formula, symmetry, system, theory, calculated smallest direct gap [eV], expt.
Re3Se4Cl, P-1, "2D form, N = 2 layers", PBE+D3(BJ), 1.291, -
alpha-HfNBr, -, "2D form, 1 layer thick", optB88-vdW, 2.086, -
CdTe(110), -, slab thickness = 7.0 Å, GGA-PBE, 1.469, bulk CdTe (F-43m): band gap = 1.44 eV
AlTaO4(001), P2/c, slab thickness = 9.9 Å, HSE06@PBE, 4.825, -
InGaAlP3(110), C2221, slab thickness = 10.6 Å, GGA-PBEsol, 1.026, -
AlBN2(010), Pmc21, slab thickness = 20.1 Å, PW91, 2.132, -
InSe, R3m, "2D form, N = 2 layers", HSE06+D3(BJ), 1.873, "bulk InSe (rhombohedral, R3m): smallest direct gap = 1.35 eV"
Sb2S3, C2/m, "2D form, N = 2 layers", HSE06@PBE, 1.673, "bulk Sb2S3 (Pnma): smallest direct gap = 1.72 eV (single crystal, direct, optical absorption)"
Ge2NCl, Pmn21, "2D form, N = 2 layers", rev-vdW-DF2, 1.154, -
β-Si3N4(0001), P63/m, slab thickness = 4.4 Å, GGA-PBE, 1.340, "bulk Si3N4 (Fd-3m): band gap = 4.85 eV (powder, soft X-ray emission and absorption)"
thortveitite-type In2Ge2O7, C2/m, "(110) surface, 5.3 Å film", optB88-vdW, 1.605, bulk In2Ge2O7 (C2/m): band gap = 4.43 eV
Al2O3(11-20), R-3, slab thickness = 4.8 Å, HSE06@PBE, 5.305, "bulk Al2O3 (α, R-3c): band gap = 8.8 eV (direct)"
InAl2BP4, P3m1, -, MS2, 0.632, -
Ge2N2O(110), Imm2, slab thickness = 11.8 Å, r2SCAN+rVV10, 2.237, -
SnSSe, P3m1, "2D form, N = 3 layers", HSE06@PBE, 1.755, -
cubic Ag2O, Pn-3m, "(111) surface, 5.4 Å film", HSE06, 1.594, bulk Ag2O (Pn-3m): band gap = 1.2 eV (approximate value)
ordered Mg0.8Zn0.2S(100), C2/m, slab thickness = 10.6 Å, HSE06@PBE, 2.267, -
β-BaZn2P2(101), -, slab thickness = 11.4 Å, GGA-PBEsol, 0.483, -
thorium brannerite (ThTi2O6), -, "(010) slab, slab thickness = 7.6 Å", r²SCAN, 3.562, -
Ca2PI(11-20), R-3m, slab thickness = 17.2 Å, GGA-PBE, 1.485, -
monoclinic Ga2S3(010), -, slab thickness = 13.1 Å, HSE06@PBE, 2.729, bulk Ga2S3 (Cc): band gap = 3.2 eV
ZrSSe, C2/m, "2D form, N = 2 layers", LDA, 0.526, -
ZrSnS4, P2/m, "2D form, 1 layer thick", HSEsol, 1.727, -
InGaSeTe, R3m, "sheet, 2 layers", LDA, 0.193, -
galena (PbS), Fm-3m, "(110) slab, slab thickness = 4.2 Å", HSE06, 2.606, "bulk PbS (rocksalt, Fm-3m): smallest direct gap = 0.41 eV (300 K)"
ordered AlP0.5As0.5(100), P-4m2, slab thickness = 17.9 Å, HSE06, 2.077, -
ordered Sn0.5Si0.5O2(010), Cmmm, slab thickness = 6.4 Å, PBE0@PBE, 4.238, -
MgCd2SeTe2, Cm, "(010) surface, 4.5 Å film", HSE06@PBE, 3.032, -
NbNO(110), I41md, slab thickness = 8.4 Å, HSE06@PBE, 3.117, NbNO (P21/c): band gap = 2.1 eV (film)
PbAs2O6(11-20), P-31m, slab thickness = 5.0 Å, HSE06, 4.950, -
GaAlSbBi, -, "(11-20)-oriented film, slab thickness of about 9 Å, surface indexed in the ordered cell", HSE06@PBE, 1.187, -
stishovite (SiO2), -, "(001) slab, slab thickness = 9.4 Å", PBEsol+D3, 2.394, "bulk SiO2 (P42/mnm): optical gap = 8.75 eV (single crystal, 290 K, optical absorption threshold)"